DFT results

orthorhombic Hg₅S₃SeTe [Imm2] / Stillinger-Weber (force field) / lowest optical phonon at the zone centre (negative if imaginary): 35.92 cm⁻¹
tetragonal YFe₂Si₂ [I4/mmm] / BLYP (remark: doubtful: it includes the strain energy of another functional's geometry) / formation energy: -0.5 eV/atom
wurtzite silicon carbide / GFN1-xTB (tight binding) / shear modulus (Hill average): 132.9 GPa / Young's modulus (Hill average): 327.2 GPa / elastic constant C11: 396.6 GPa / elastic constant C12: 121.8 GPa / elastic constant C13: 80.01 GPa / elastic constant C33: 469.4 GPa [lab value: SiC (α, P63mc): shear modulus = 177 GPa (ceramic, sintered), Young's modulus = 420 GPa (ceramic, pressureless sintered, about 96-99% dense, with sintering additives)]
orthorhombic ordered GeS₀.₅Se₀.₅ [Pmc2₁], +3% biaxial strain in the (001) plane / DFT (LDA) / energy relative to the unstrained cell: 11.35 meV/atom / mean in-plane stress, positive in tension: 2.955 GPa
rhombohedral ordered PbSe₀.₅Te₀.₅ [R3̄m] / DFT (LDA) (remark: doubtful: it includes the strain energy of another functional's geometry) / formation energy: -0.4 eV/atom
rhombohedral CoAl₄ [R3̄m] / SevenNet-0 (machine-learned potential) / volume: 15 Å³/atom
Sr2ZnMoO6 [I4/m] / DFT (r2SCAN) / electron effective mass: 1.76 m_e
GeSc2Te4, sheet, +0.8% uniaxial strain along a shortest lattice vector / WC / electron affinity: 4.6 eV
PtTa4C4Sn [P3m1] / PET-MAD-S 1.6 (machine-learned potential) / volume: 16 Å³/atom
cubic MoAl₁₂ [Im3̄] / DFT (PBE) / volume: 17 Å³/atom
Ga3AlP3As [Cm], -1.5% biaxial strain in the (001) plane / PET-OMat-S (machine-learned potential) / volume: 21 Å³/atom
γ′-tetranickel nitride, -0.5% biaxial strain in the (110) plane / DFT (LDA) / volume: 10 Å³/atom
α-quartz SiO2 [P3221], +1% biaxial strain in the (0001) plane, other dimensions held / Vashishta (force field) / energy relative to the unstrained cell: 0.691 meV/atom / mean in-plane stress, positive in tension: 0.866 GPa
tetragonal ScAgZr₂O₆ [I4̄2m], on the lattice of ScAgTi2O6 / DFT (PBEsol) / electron effective mass: 0.53 m_e
SbGaNP [Pm], -0.75% uniaxial strain along [001] / DFT (PBEsol) / lattice constant a: 6.000 Å / lattice constant b: 3.553 Å / lattice constant c: 6.948 Å / density: 5.315 g/cm³ / mean distance to the nearest neighbour: 2.123 Å / shortest distance from N to its first shell of neighbours: 1.870 Å
cubic GeS (germanium monosulfide) [Fm3̄m] / DFT (LDA) / energy relative to the Pnma structure: 14.61 meV/atom / shear modulus (Hill average): 58.58 GPa / Young's modulus (Hill average): 139.7 GPa / Poisson's ratio (Hill average): 0.192 / longitudinal speed of sound in a polycrystal: 5.721 km/s / transverse speed of sound in a polycrystal: 3.531 km/s
monoclinic Al₂S₃ (aluminum sulfide) [Cc] / DFT (PBEsol) / volume: 21 Å³/atom
rhombohedral LaSc₃B₄O₁₂ [R32], on the lattice of LaFe3B4O12 / HSEsol / calculated band gap: 6.6 eV
cubic HfSn [P2₁3] / MACE-MPA-0 (machine-learned potential) / volume: 23 Å³/atom [lab value: volume = 21.88 Å³/atom (diffraction)]
tetragonal LiMgH₂ [P4/mmm] / DFT (PBEsol) / volume: 12 Å³/atom
high-temperature clinoenstatite (MgSiO3) [C2/c], -0.5% uniaxial strain along [100] / PET-OMAD-S (machine-learned potential) / volume: 11 Å³/atom [lab value: unstrained MgSiO3 (Pbca): volume = 10.42 Å³/atom (diffraction)]
tetragonal PtHg₂ [P4/mmm], +3% uniaxial strain along [110] / vdW-DF2 (remark: doubtful) / mean Fermi velocity: 9.948 10⁵ m/s
IrAgGa6 [P-6m2], at 4 GPa / DFT (PBEsol) / volume: 16 Å³/atom
tetragonal LiRuSn₄ [I4/mcm] / DFT (PBE) / formation energy: -0.2 eV/atom
C36 Laves phase NbCo₂ / DFT (PBEsol) / formation energy: -0.2 eV/atom [lab value: NbCo2 (Fd-3m): formation enthalpy = -13.7 kcal/mol, or -0.198 eV/atom (298 K)]
cubic ordered Sn₀.₂₅Si₀.₇₅C [P4̄3m], +0.8% uniaxial strain along [111] / DFT (LDA) / electron effective mass: 0.57 m_e
EuFe6Co6B6 [R-3m] / PBE+U / magnetic moment: 0.4 μB/atom
fluorite-type strontium fluoride / B3LYP / calculated band gap: 9.3 eV
trigonal TiTaNb₄N₆ [P3m1], +4.5% shear strain between [0001] and [1-100] / PET-OMat-S (machine-learned potential) / energy relative to the unstrained cell: 12.54 meV/atom / shear stress: 8.288 GPa
cubic MnPtGa [F4̄3m] / DFT (PBEsol) (remark: not the ground state) / density of states within about 0.2 eV of the Fermi level: 1.045 states/eV per atom / mean Fermi velocity: 3.017 10⁵ m/s / spin polarisation near the Fermi level: -57.32 % / largest spin moment on one atom: 3.624 μB
trigonal HfTa₃Nb₂N₆ [P3m1] / DFT (PBEsol) / volume: 11 Å³/atom
tetragonal Fe₂Co₃Pt₃ [P4mm] / EAM (force field) / shear modulus (Hill average): 53.92 GPa / Young's modulus (Hill average): 148.1 GPa / elastic constant C11: 288.8 GPa / elastic constant C12: 167.7 GPa / elastic constant C13: 185.7 GPa / elastic constant C33: 184.8 GPa